DFT results

Mg$_3$Zn$_4$Se$_7$ (space group No. 160) by hybrid DFT (HSE06) => computed largest energy gap near the Fermi level 2.628 eV, computed HOMO-LUMO gap 2.628 eV
BaNiO3 (space group P63mc), Ta substituting for Ba, 1 in 6 by DFT (PBEsol) => computed largest energy gap near the Fermi level 0.306 eV, computed HOMO-LUMO gap 0.306 eV
scheelite-type YVO4 (space group I41/a) by hybrid DFT (HSE06) => computed largest energy gap near the Fermi level 4.398 eV, computed HOMO-LUMO gap 4.398 eV [expt.: YVO4 (I41/amd): band gap 3.8 eV]
cadmium(II) telluride (space group No. 136), I replacing Te (I$_{\mathrm{Te}}$), 1 out of 16 by hybrid DFT (HSE06) => computed largest energy gap near the Fermi level 1.537 eV, computed HOMO-LUMO gap 0.000 eV [expt.: undoped CdTe (F-43m): band gap 1.4 eV (298 K, direct)]
Al4GeSiO10 (space group Amm2) by PBEsol+D3 => computed largest energy gap near the Fermi level 4.535 eV, computed HOMO-LUMO gap 4.535 eV
Cd$_4$Zn$_3$SeTe$_6$ (space group No. 160) by SOGGA => computed largest energy gap near the Fermi level 0.457 eV, computed HOMO-LUMO gap 0.457 eV
SnGeSe$_3$ (space group No. 14) by hybrid DFT (HSE06) => computed largest energy gap near the Fermi level 1.484 eV, computed HOMO-LUMO gap 1.484 eV
Cs$_2$Sn$_2$O$_3$ (space group No. 166), Ba replacing Cs (Ba$_{\mathrm{Cs}}$) (site 2 of 2), dopant: Ba, 12.5% by DFT (r2SCAN) => computed largest energy gap near the Fermi level 1.152 eV, computed HOMO-LUMO gap 0.000 eV
Al4P2AsSb (space group Amm2) by hybrid DFT (HSE06) => computed largest energy gap near the Fermi level 1.071 eV, computed HOMO-LUMO gap 1.071 eV
Mo4S5Se2Te, neutral Te-on-Se antisite (site 2 of 2) in a sheet, 36-atom cell by HISS => computed largest energy gap near the Fermi level 2.089 eV, computed HOMO-LUMO gap 2.089 eV
chalcopyrite silver indium disulfide (space group No. 122) by rev-vdW-DF2 => computed largest energy gap near the Fermi level 0.251 eV, computed HOMO-LUMO gap 0.251 eV [expt.: band gap 1.9 eV (chalcopyrite, 298 K, low-temperature form)]
monoclinic Gd2O3 (space group C2/m), Eu substituting for Gd (site 2 of 3), 1 in 12 by hybrid DFT (HSE06) (remark: doubtful) => computed largest energy gap near the Fermi level 3.359 eV [expt.: Gd2O3 (C2/m): optical gap 5.1 eV (roughly, at an unstated temperature, by electron energy-loss spectroscopy, on a thinned polycrystal)]
TiC2O6 (space group P21/c) by hybrid DFT (HSE06) => computed largest energy gap near the Fermi level 3.473 eV, computed HOMO-LUMO gap 3.473 eV
Si7C (space group I-42m), B substituting for C, 1 in 8 by hybrid DFT (HSE06) => computed largest energy gap near the Fermi level 0.893 eV, computed HOMO-LUMO gap 0.000 eV
manganese zinc titanium oxide (MnZnTi₂O₆) (space group R3), In_Zn defect, 1 out of 4 by r2SCAN+rVV10 => computed largest energy gap near the Fermi level 1.484 eV, computed HOMO-LUMO gap 0.110 eV
γ-gallium monoselenide by DFT (LDA) => computed largest energy gap near the Fermi level 0.731 eV, computed HOMO-LUMO gap 0.731 eV [expt.: band gap 2.1 eV (Photoluminescence)]
thortveitite-type indium digermanate, Ta replacing Ge (Ta$_{\mathrm{Ge}}$), 1 out of 8 by hybrid DFT (HSE06) => computed largest energy gap near the Fermi level 3.614 eV, computed HOMO-LUMO gap 0.000 eV [expt.: undoped In2Ge2O7 (C2/m): band gap 4.43 eV]
strontium metatantalate (space group No. 123), neutral Sr interstitial (Sr$_{\mathrm{i}}$), 36-atom simulation cell by hybrid DFT (HSE06) => computed largest energy gap near the Fermi level 3.762 eV, computed HOMO-LUMO gap 0.000 eV, net μ$_{spin}$ per cell 0.000 μ_B, largest local spin magnetic moment μ$_{spin}$ 0.000 μ_B [expt.: undoped SrTa2O6 (phase not stated): band gap 4.4 eV (powder)]
Cd$_7$STe$_6$ (space group No. 160), Al replacing Cd (Al$_{\mathrm{Cd}}$) (site 5 of 7), 1 out of 21 by DFT (r2SCAN) => computed largest energy gap near the Fermi level 0.704 eV, computed HOMO-LUMO gap 0.000 eV
ordered W$_{0.25}$Mo$_{0.75}$S$_{1.5}$Se$_{0.5}$ (space group No. 44), neutral interstitial H (H$_{\mathrm{i}}$), 24-atom simulation cell by HSE06+D3(BJ) (remark: doubtful) => computed largest energy gap near the Fermi level 0.879 eV, net μ$_{spin}$ per cell 0.500 μ_B, largest local spin magnetic moment μ$_{spin}$ 0.161 μ_B
MgZrIrIn (space group No. 216), Al replacing In (Al$_{\mathrm{In}}$), 1 out of 8 by hybrid DFT (HSE06) => computed largest energy gap near the Fermi level 1.081 eV, computed HOMO-LUMO gap 1.081 eV
La$_2$MoO$_6$ (space group No. 14) by DFT (PBEsol) => computed largest energy gap near the Fermi level 2.382 eV, computed HOMO-LUMO gap 2.382 eV [expt.: La2MoO6 (I-42m): band gap 3.65 eV (powder, absorption edge from reflection spectrum)]
Sn$_2$As$_2$Te$_5$ (space group No. 164), P replacing As (P$_{\mathrm{As}}$), dopant: P, 25% by SCAN0 (remark: doubtful) => computed largest energy gap near the Fermi level 0.671 eV, computed HOMO-LUMO gap 0.671 eV
Mg2Cd3Se2Te3 (space group I-4m2), Be substituting for Mg, 1 in 6 by hybrid DFT (HSE06) => computed largest energy gap near the Fermi level 1.911 eV, computed HOMO-LUMO gap 1.911 eV